Computed values

Compound; Space group; System; experiment; Method; Cell volume per atom [A^3/atom]
CaCuBN; P4/nmm, #129; -; -; LDA; 11.6
Al2PSb; R3m, #160; +2.4% biaxial strain in the (0001) plane; -; PET-OMat-S (machine-learned potential); 26.2
Au6As2O6SeS; R3; -; -; AM05; 19.4
GaBP2; Pmc2_1, #26; -; -; MS1; 15.5
ZrRuNiSi2; I-4m2, #119; -; -; PBEsol; 14.3
BaSi6N8O; Imm2, #44; -; -; PET-MAD-S 1.6 (machine-learned potential); 11.9
tetragonal GeAs; -; -; -; PET-OMat-S (machine-learned potential); 21.2
Cu2GeS2Te; Cm; -; -; r²SCAN; 20.9
hexagonal Co2Ge; P6_3/mmc, #194; -; -; HSE06; 11.0
Al2PAs; P-4m2, #115; -2% biaxial strain in the (110) plane; -; GFN1-xTB (tight binding); 21.1
MgIr2Sn2; P-3m1, #164; -; -; r²SCAN; 18.8
Na2Al2Po3Te; Fmm2, #42; -; -; revPBE0; 31.6
BaMgGa; P4/nmm; -; -; r²SCAN; 30.6
MnCo2Al; Fm-3m, #225; -; -; OFR2; 11.1
Ti6Ga2C; Fm-3m, #225; -; -; MACE-MPA-0 (machine-learned potential); 15.0
Nb2Ir3Pt3; Fmmm, #69; -; -; HISS; 14.9
WNbSi4; P4/nmm, #129; -; -; PET-OMat-S (machine-learned potential); 14.2
Ba2TiPbO6; Fm-3m; -; -; r²SCAN; 14.1
GeGaAsSe; P3m1; -; -; LDA; 23.4
AgAuCd2Ga2Te6; P1; -; -; B3LYP; 34.0
YPt3B; P4mm, #99; -; -; BEEF-vdW; 16.3
NbNi3; Pmmn; -0.8% biaxial strain in the (010) plane; unstrained NbNi3 (Pmmn): volume 12.44 Å³/atom (diffraction); PBEsol; 11.8
SrMg5As4; P-3m1, #164; -; -; PBEsol; 22.8
BeCdSeTe; Pmm2, #25; +0.5% biaxial strain in the (100) plane; -; optPBE-vdW; 26.4